Computed values

[HSE06] Na4OBr2 (space group I4/mmm): calculated lowest direct band-gap energy E_dir = 3.414 eV
[evGW0@r2SCAN] Ga5C3N (space group P6_3mc): calculated lowest direct band-gap energy E_dir = 1.359 eV
[TPSSh] Cd2MgS2Te (space group P3m1): calculated lowest direct band-gap energy E_dir = 0.927 eV
[HSE06] lead metastannate (space group R-3), external pressure of 3 GPa: calculated lowest direct band-gap energy E_dir = 4.176 eV; vs measured: PbSnO3 (Fd-3m) at ambient pressure: band gap 2.8 eV (powder, UV-vis diffuse reflectance)